DFT results

With WC, we obtain for Ca3SnF2 (Cmcm) (remark: doubtful) an electron effective mass m* of 0.58 m_e.
With GGA-PBEsol, we obtain for HfPt5 (#65) a lowest ω_opt(Γ) (< 0 if imaginary) of 95.91 1/cm.
With OFR2, we obtain for La5YAu4Cd2 (I4mm) a density of electronic states g(E) within roughly 0.4 eV on either side of the Fermi level of 0.934 states/eV per atom.
Calculations on TiCrRu5Ir (#38) (external pressure of 8 GPa) with PET-OMat-S (machine-learned potential) yield a V/N of 13.5 Å3/atom.
Calculations on Sr3VPO8 (#160) with GGA-PBEsol yield a V/N of 13.2 Å3/atom.
Calculations on ordered Hg0.75Zn0.25S0.25Te0.75 (#160) with r2SCAN meta-GGA yield an enthalpy of formation of -0.26 eV/atom.
With OFR2, we obtain for ZrPtSe3Te (#156) (remark: doubtful: it includes the strain energy of another functional's geometry) an enthalpy of formation of -0.93 eV/atom.
Calculations on 1T-TaTe2 (#164) with vdW-DF-cx yield a calculated E_gap of 0.00 eV. In the lab, TaTe2 (C2/m) shows a band gap of 0 eV (metallic, no gap).